Simulation summary

crystal  space group  system  method  work function [eV]  measured
C49 TiSi2  Cmcm  (151) surface  r2SCAN  4.4  TiSi2 (Fddd): work function = 3.95 eV
CaAuIn2 (041) surface  No. 63  -  r2SCAN+rVV10  3.7  -
MnAu8 (110) surface  No. 139  -  r2SCAN+rVV10  5.0  -
Sr9Sn3N2 (0001) surface  No. 164  -  r2SCAN  3.3  -
B1 InP (110) surface  -  -  r2SCAN  4.6  InP (F-43m): work function = 4.65 eV ((110) face)
LiSn (211) surface  No. 227  -  r2SCAN+rVV10  3.6  -
Y2Ti2Co15 (10-11) surface  No. 166  -  r2SCAN  3.7  -
Cr3Si-type Nb3Al (210) surface  -  -  r2SCAN  4.1  -
CaAg2Ga (201) surface  No. 62  -  r2SCAN  3.6  -
Pd2In3 (01-11) surface  No. 164  -  r2SCAN+rVV10  4.3  -
GeSiTe3  P-31m  (0001) surface  r2SCAN+rVV10  5.1  -
4H-BaRhO3 (11-20) surface  -  -  r2SCAN  4.7  -
La2NiP2 (11-28) surface  No. 194  spin-unpolarized  PBEsol  3.2  -
Ti2TaC (11-3) surface  No. 12  -  r2SCAN  3.8  -
Hf3AlC (011) surface  No. 63  -  r2SCAN  3.7  -
BaMg5Al2 (121) surface  No. 71  -  r2SCAN  3.6  -
La3YO (111) surface  No. 221  -  r2SCAN+rVV10  3.4  -
MgTi4Co5 (105) surface  No. 123  -  r2SCAN  4.3  -
Si2Se (120) surface  No. 40  -  r2SCAN  4.7  -
Fe4Al3Si  P4/mmm  (104) surface  r2SCAN  4.6  -
Hf2Zr2C3 (001) surface  No. 15  -  r2SCAN  3.4  -
PdSnAs (010) surface  No. 14  -  r2SCAN  4.7  -
YAu6Si2 (112) surface  No. 123  -  r2SCAN  4.7  -
MnGa2 (111) surface  No. 123  -  r2SCAN  4.5  -